compound & symmetry & theory & ΔH$_{f}$ [eV per atom] & measured \\
\hline
Gd$_{2}$Ge$_{2}$WSiO$_{12}$ & C2 & r2SCAN+U & -2.73 & - \\
Li$_{3}$NiCoO$_{5}$ & P-1 & r2SCAN+U & -1.63 & - \\
RbTlTe$_{2}$ & I4/mcm & r2SCAN+rVV10 & -0.67 & - \\
FeNiH & P4/mmm & r2SCAN meta-GGA & 0.01 & - \\
SrGe3Br5 & P-3m1 & r2SCAN+rVV10 & -1.02 & - \\
ZrMn$_{6}$Sn$_{4}$P$_{2}$ & P6/mmm & r2SCAN meta-GGA & -0.21 & - \\
Rb$_{2}$NaIrH$_{6}$ & Fm-3m & r2SCAN+rVV10 & -0.43 & - \\
VCl$_{3}$ & P6$_{3}$/mcm & r2SCAN+rVV10 & -1.66 & VCl3 (R-3): formation enthalpy = -580.8 kJ/mol (298 K, standard value quoted from the CRC Handbook) \\